DFT results

Task: estimate the DD-r²SCANH result for the V(S)⁰ defect in H2SSeY2 [P-3m1] (24-atom host supercell) (remark: doubtful).
Answer: calculated maximum gap around the Fermi energy 1.570 eV

Experimentally, undoped CdP2 (P43212) has a band gap of 2.02 eV (single crystal, 293 K).
Q: What does HSE06 give for the Co(P) defect (site 2 of 2) in alpha-cadmium diphosphide (sublattice concentration 1/16)?
A: The calculated maximum gap around the Fermi energy is 1.325 eV and the calculated energy gap between occupied and unoccupied states is 1.325 eV.

Task: estimate the r2SCAN result for the V(Mg)⁰ defect in ordered Mg0.5Zn0.5Al2O4 [R3m] (56-atom host supercell).
Answer: calculated maximum gap around the Fermi energy 3.828 eV and calculated energy gap between occupied and unoccupied states 0.000 eV

Task: estimate the PBEsol result for the V(Al)⁰ defect in ordered In0.2Ga0.6Al0.2N [Imm2] (50-atom host supercell).
Answer: calculated maximum gap around the Fermi energy 0.929 eV and calculated energy gap between occupied and unoccupied states 0.203 eV

In the lab, undoped TiO2 (rutile, P42/mnm) shows a band gap of 3.03 eV.
Task: estimate the r²SCAN50 result for the La(Ti) defect in rutile titanium(IV) oxide (25% La doping) (remark: doubtful).
Answer: calculated maximum gap around the Fermi energy 6.780 eV

Q: What does HSE06 give for the Ga(i)⁰ defect in As3GaIn5P3 [Pmm2] (24-atom host supercell)?
A: The calculated maximum gap around the Fermi energy is 0.255 eV and the calculated energy gap between occupied and unoccupied states is 0.000 eV.

Q: What does HSE06 give for Zn2GeSiN4 [I-42m]?
A: The calculated maximum gap around the Fermi energy is 3.217 eV and the calculated energy gap between occupied and unoccupied states is 3.217 eV.

Experiment gives HgSe (F-43m) a band gap of 0.0 eV (zero-gap material).
Q: What does HSEsol give for cinnabar-type mercury(II) selenide?
A: The calculated maximum gap around the Fermi energy is 1.401 eV and the calculated energy gap between occupied and unoccupied states is 1.401 eV.

Task: estimate the B3PW91 result for the Ta(Nb) defect (site 2 of 2) in aluminum orthoniobate [P2] (16.7% Ta doping).
Answer: calculated maximum gap around the Fermi energy 5.179 eV and calculated energy gap between occupied and unoccupied states 5.179 eV

In experiments on PbO (α-PbO litharge, tetragonal, P4/nmm), the band gap is 1.92 eV.
Q: What does r²SCAN+rVV10 give for plumbous oxide [I4/m]?
A: The calculated maximum gap around the Fermi energy is 1.603 eV and the calculated energy gap between occupied and unoccupied states is 1.603 eV.

Task: estimate the mBEEF result for GeH2K3NO3 [P-1].
Answer: calculated maximum gap around the Fermi energy 4.002 eV and calculated energy gap between occupied and unoccupied states 4.002 eV

Task: estimate the HSE06 result for the Bi(Ti) defect in Ca4N4Ti [P-1] (sublattice concentration 1/4).
Answer: calculated maximum gap around the Fermi energy 1.180 eV, calculated energy gap between occupied and unoccupied states 1.180 eV, net spin magnetization integrated over the cell 1 μB and largest on-site spin moment 0.398 μB